Computed values

MACE-MPA-0+D3(BJ) (machine-learned potential) predicts that Zn2GeTe4 in I-42m, tetragonal ([100] axis strained uniaxially by -0.75%) (remark: without LO-TO splitting) has a top optical phonon of 212 cm-1. HSE06 gives Sc2CuAuC in P4/mmm, tetragonal (P = 4 GPa) (remark: without LO-TO splitting) a top optical phonon of 715 cm-1. LDA gives LiCuSc2S4 in I-42m (on the lattice of LiCuSc2Se4) (remark: without LO-TO splitting) a top optical phonon of 310 cm-1. HSE06 gives AgF in P6_3/mmc, hexagonal ((0001) biaxial strain, ε∥ = +2.4%, ε⊥ = 0) (remark: doubtful: it relaxed to a cell whose proportions differ from the given one's by over 8%; without LO-TO splitting) a top optical phonon of 300 cm-1. HSE12s+SOC predicts that cubic perovskite BaMoO3 in Pm-3m, cubic ([111] axis strained uniaxially by -2%) (remark: without LO-TO splitting) has a top optical phonon of 565 cm-1. r2SCAN predicts that chalcopyrite CdSnAs2 in I-42d (-1.5% biaxial strain in the (100) plane) (remark: without LO-TO splitting) has a top optical phonon of 230 cm-1. r2SCAN predicts that RbNaMgO2 in C2/c, monoclinic ((001) biaxial strain, ε∥ = +3%, ε⊥ = 0) (remark: without LO-TO splitting) has a top optical phonon of 531 cm-1. r2SCAN gives tetragonal PtS (remark: without LO-TO splitting) a top optical phonon of 473 cm-1. PBEsol predicts that SnGe5Si2 in Pmm2 (remark: without LO-TO splitting) has a top optical phonon of 388 cm-1. PBEsol predicts that MgIn2SnAs4 in I-42m, tetragonal (P = 2 GPa) (remark: without LO-TO splitting) has a top optical phonon of 304 cm-1. PBEsol gives RuB in Immm, orthorhombic (remark: without LO-TO splitting) a top optical phonon of 803 cm-1. PBEsol predicts that Co2C in Pnnm, orthorhombic (uniaxially strained by +2.4% along [100], zero transverse strain) (remark: without LO-TO splitting) has a top optical phonon of 695 cm-1. PET-OMAD-S (machine-learned potential) gives Zn2Hg4Se5Te in P3m1 (remark: without LO-TO splitting) a top optical phonon of 215 cm-1. PBEsol gives Sr3MgO in Pm-3m, cubic (remark: without LO-TO splitting) a top optical phonon of 194 cm-1. SevenNet-l3i5 (machine-learned potential) gives RbNbSe3 in Cmc2_1, orthorhombic (under biaxial strain of -1% in the (001) plane) (remark: without LO-TO splitting) a top optical phonon of 298 cm-1. r2SCAN gives V4GaGe in P4/mmm, tetragonal (under biaxial strain of +1% in the (001) plane) (remark: without LO-TO splitting) a top optical phonon of 331 cm-1. MACE-MPA-0 (machine-learned potential) predicts that rutile TiO2 (remark: without LO-TO splitting) has a top optical phonon of 761 cm-1. In experiments on TiO2 (P42/mnm), the highest zone-centre phonon is 826 cm⁻¹ (rutile, B2g, highest Raman-active mode). PBEsol predicts that BeZn2CdS4 in P-42m (on the lattice of BeZn2CdSe4) (remark: without LO-TO splitting) has a top optical phonon of 372 cm-1. SOGGA gives PoO2 in Fm-3m, cubic (under biaxial strain of +3% in the (001) plane) (remark: without LO-TO splitting) a top optical phonon of 460 cm-1. PBEsol predicts that Ga3Al2P2Sb3 in R3m, rhombohedral (remark: without LO-TO splitting) has a top optical phonon of 417 cm-1. PET-OMat-S (machine-learned potential) gives Ca2AgZn in P4/mmm, tetragonal (remark: without LO-TO splitting) a top optical phonon of 181 cm-1. r2SCAN predicts that BaSrPtBr in P21/m (on the lattice of BaSrPtI) (remark: without LO-TO splitting) has a top optical phonon of 128 cm-1. r²SCAN+rVV10 predicts that GeSc2STe3 in R3m, rhombohedral ((0001) biaxial strain, ε∥ = +1%, ε⊥ = 0) (remark: without LO-TO splitting) has a top optical phonon of 281 cm-1. PBEsol predicts that ScAgSeTe in R-3m (at 1.5 GPa) (remark: without LO-TO splitting) has a top optical phonon of 231 cm-1. PET-OMAD-S (machine-learned potential) predicts that AuGeSiP3 in Cm (remark: without LO-TO splitting) has a top optical phonon of 482 cm-1. PET-OMat-S+D3(BJ) (machine-learned potential) predicts that AlBr2I in P-1 (at 2 GPa) (remark: without LO-TO splitting) has a top optical phonon of 430 cm-1. PBEsol gives ScAgO2 in P63/mmc (-0.5% biaxial strain in the (0001) plane) (remark: without LO-TO splitting) a top optical phonon of 674 cm-1. PBEsol gives MgHgS2 in Cm, monoclinic (remark: without LO-TO splitting) a top optical phonon of 346 cm-1. r2SCAN predicts that Zn2Cd3SeS4 in Cm, monoclinic (remark: without LO-TO splitting) has a top optical phonon of 313 cm-1. HSE06 gives Cd3Hg2S5 in R3m, rhombohedral ([0001] axis strained uniaxially by -1%) (remark: without LO-TO splitting) a top optical phonon of 296 cm-1. r2SCAN gives HgZn2SSe2 in Cm, monoclinic (remark: without LO-TO splitting) a top optical phonon of 298 cm-1. r2SCAN predicts that Mg2SiO4 in P-3m1, trigonal ([11-20] axis strained uniaxially by +2.4%) (remark: without LO-TO splitting) has a top optical phonon of 980 cm-1. In experiments on unstrained Mg2SiO4 (Fd-3m), the highest zone-centre phonon is 834 cm⁻¹ (Raman).